Q: What does DFT (r2SCAN) give for NiIrW₂ (No. 47)?
A: The electron-phonon coupling constant λ is 0.407 and the electrons' mean free path at 300 K is 7.689 nm.

Q: What does DFT (PBEsol) give for VTi2W3 (P4/mmm)?
A: The lowest optical phonon at the zone centre (negative if imaginary) is 51.57 cm⁻¹.

Q: What does hybrid DFT (HSE06) give for CdSnGe2As4 (I-4)?
A: The volume is 26.9 Å³/atom.

Task: estimate the DFT (r2SCAN) result for AuIn₂Ni₃ (No. 191).
Answer: phonon-limited resistivity at 300 K 13.2 μΩ cm

Task: estimate the hybrid DFT (HSE06) result for SrHe₂TiF₆ (No. 225).
Answer: calculated band gap 7.22 eV

Task: estimate the DFT (r2SCAN) result for ZnNb (No. 11).
Answer: mean distance from the Nb site to its 14 nearest neighbours 2.946 Å

Task: estimate the rSCAN result for TiNi2Sn (Fm-3m) (remark: doubtful: it includes the strain energy of another functional's geometry).
Answer: energy of formation -0.44 eV/atom
Experiment gives it a formation enthalpy of -187 kJ/mol (298 K, direct reaction calorimetry).

Q: What does DFT (LDA) give for Zn₃Cd₂S₂Se₃ (No. 44) (-2.25% [010] uniaxial strain, lateral dimensions fixed)?
A: The energy relative to the unstrained cell is 4.009 meV/atom and the uniaxial stress, positive in tension is -2.574 GPa.

Q: What does r²SCAN+rVV10 give for WTaNb (No. 74)?
A: The energy of formation is 0.06 eV/atom.

Task: estimate the DFT (r2SCAN) result for triclinic WCuO₄ (remark: not the ground state; doubtful: two programs disagree under PBEsol).
Answer: net moment 0.17 μB/atom

Task: estimate the hybrid DFT (HSE06) result for In₅N₃As₂ (No. 5) (remark: doubtful: the step to a band edge, which was taken from another method's bands, may not hold here).
Answer: calculated band gap 0.00 eV

Q: What does DFT (PBEsol) give for Al₂Mo₃Ti₃ (No. 25)?
A: The bulk modulus is 170 GPa.